Computed values

M06-SX predicts that α-Zn2V2O7 in C2/c has a calculated band gap of 4.6 eV. AK13 predicts that B7NP6 in I-4m2 (remark: doubtful) has a mean electronic relative permittivity of 8.288 and a long-wavelength refractive index (mean over directions) of 2.879. PBEsol predicts that AgScSe2 in C2/m has a hole mass (harmonic mean over directions) of 0.287 m_e, a shear modulus (Hill average) of 23.21 GPa, a Young's modulus (Hill average) of 60.81 GPa, an energy relative to the P3m1 structure of -16.34 meV/atom and a Poisson's ratio (Hill average) of 0.310. MACE-MPA-0 (machine-learned potential) predicts that AlAs2In2Sb in P-3m1 (-1.5% (0001) biaxial strain) has an energy relative to the unstrained cell of 2.439 meV/atom and a mean in-plane stress, positive in tension of -1.112 GPa. PBEsol gives Co3FeNi in P2_1/m an energy of formation of 0.0 eV per atom. SOGGA predicts that Al4YZr2 in I4/mmm has a density of states within about 0.2 eV of the Fermi level of 1.002 states/eV per atom. HSEsol predicts that a sheet of Ge2S3Se (on the lattice of Sn2S3Se) has a calculated band gap of 1.2 eV. PBEsol gives CN5O2Rb in Cc a volume of 15 Å³ per atom. In the lab, it shows a volume of 14.79 Å³/atom (100 K, diffraction).